DFT results

Q: What does DFT (r2SCAN) give for CaO2 (Cmcm)?
A: The calculated smallest valence-to-conduction band gap at the same k-point is 3.477 eV.

Q: What does LAK give for GeSiC2 (R3m)?
A: The calculated smallest valence-to-conduction band gap at the same k-point is 3.569 eV.

Task: estimate the mBJ result for cubic AlCoMnTa (F-43m).
Answer: calculated smallest valence-to-conduction band gap at the same k-point 0.613 eV

Task: estimate the GW (G0W0 from HSE06) result for tetragonal C4MgN4S4Zn (I-4).
Answer: calculated smallest valence-to-conduction band gap at the same k-point 7.184 eV

Q: What does DFT-PBEsol give for tetragonal BCu2GaS4 (I-4) (under uniaxial strain of +4.5% in the [100] direction, other dimensions fixed)?
A: The calculated smallest valence-to-conduction band gap at the same k-point is 1.526 eV.

Task: estimate the M06-SX result for trigonal Ge2SrTe3 (P-3m1).
Answer: calculated smallest valence-to-conduction band gap at the same k-point 1.814 eV

Q: What does r²SCAN+SOC give for rhombohedral Cd4PbS4Se (R3m) (lattice fixed to that of Cd4HgS4Se)?
A: The calculated smallest valence-to-conduction band gap at the same k-point is 1.492 eV.

Q: What does GW (G0W0 from PBEsol) give for half-Heusler GeIrTa?
A: The calculated smallest valence-to-conduction band gap at the same k-point is 2.216 eV.

Task: estimate the DD-RSH-CAM+SOC result for HfGeO4 (I41/a) (+1.2% biaxial strain in the (001) plane).
Answer: calculated smallest valence-to-conduction band gap at the same k-point 7.541 eV

Task: estimate the hybrid DFT (HSE06) result for orthorhombic CsHSn (Ama2) (shear strain of +0.75% between the [010] and [100] directions).
Answer: calculated smallest valence-to-conduction band gap at the same k-point 1.130 eV, energy difference ΔE with respect to the unstrained lattice 0.014 meV/atom and σ_shear 0.020 GPa

Q: What does PBE0 give for monoclinic Br4InKTl2 (P2/m) (-2.4% biaxial (100) strain at constant perpendicular cell length)?
A: The calculated smallest valence-to-conduction band gap at the same k-point is 2.937 eV.

Task: estimate the HSE12s result for rhombohedral CdLiP (R-3m).
Answer: calculated smallest valence-to-conduction band gap at the same k-point 1.688 eV
Measurements on CdLiP (half-Heusler, F-43m) find a band gap of 1.3 eV.

Q: What does hybrid DFT (HSE06) give for ferroelectric LiNbO3 (R3c) (-2% (0001) biaxial strain)?
A: The calculated smallest valence-to-conduction band gap at the same k-point is 5.139 eV.
In the lab, unstrained LiNbO3 (R3c) shows a smallest direct gap of 4.3 eV (single crystal, 298 K, direct transition).

Task: estimate the hybrid DFT (HSE06) result for tetragonal Cs2SnSrTe4 (I-42m) (lattice fixed to that of Rb2SrSnTe4).
Answer: calculated smallest valence-to-conduction band gap at the same k-point 2.139 eV

Task: estimate the B1WC result for NaPtPS4 (I4/mcm) (at 0.5 GPa).
Answer: calculated smallest valence-to-conduction band gap at the same k-point 2.815 eV

Task: estimate the evGW0@r²SCAN result for LiAgGa2S4 (I-42m) (+1.2% biaxial strain in the (001) plane).
Answer: calculated smallest valence-to-conduction band gap at the same k-point 2.940 eV

Task: estimate the hybrid DFT (HSE06) result for trigonal Cl3Cs2Rb (P-3m1).
Answer: calculated smallest valence-to-conduction band gap at the same k-point 6.154 eV

Q: What does HISS give for BiIn3S2Te4 (R3m)?
A: The calculated smallest valence-to-conduction band gap at the same k-point is 0.763 eV.

Task: estimate the DFT-PBEsol result for scheelite-type HfO4Si.
Answer: calculated smallest valence-to-conduction band gap at the same k-point 5.018 eV

Task: estimate the DFT (r2SCAN) result for MgSi2O5 (Cmcm).
Answer: calculated smallest valence-to-conduction band gap at the same k-point 5.715 eV

Q: What does TASK give for orthorhombic AlGa2P3 (C222) (lattice fixed to that of Ga2AlAs3)?
A: The calculated smallest valence-to-conduction band gap at the same k-point is 2.427 eV.

Q: What does DFT (LDA) give for B1 AgCl?
A: The calculated smallest valence-to-conduction band gap at the same k-point is 3.169 eV.
In the lab, it shows a smallest direct gap of 5.1 eV (roughly, at an unstated temperature, from the absorption edge).

Task: estimate the hybrid DFT (HSE06) result for orthorhombic CsH2IS (Pmma) (lattice fixed to that of RbH2SI).
Answer: calculated smallest valence-to-conduction band gap at the same k-point 5.013 eV

Q: What does DFT (LDA) give for orthorhombic BGa2P3 (Cmc21) (under uniaxial strain of +0.75% in the [010] direction)?
A: The calculated smallest valence-to-conduction band gap at the same k-point is 1.287 eV.